Calculated properties

crystal, space group, functional, average volume per atom [Å^3/atom], measured
Li3BN2, I41/amd, r²SCAN, 9.2, Li3BN2 (P42/mnm): volume 9.45 Å³/atom (diffraction)
NbFe3Ni12, "Im-3m, #229", r²SCAN, 11.2, -
HfGa8C7, "R-3m, #166", r²SCAN, 12.3, -
Ba3Pt4Bi4, "Immm, #71", r²SCAN, 29.4, -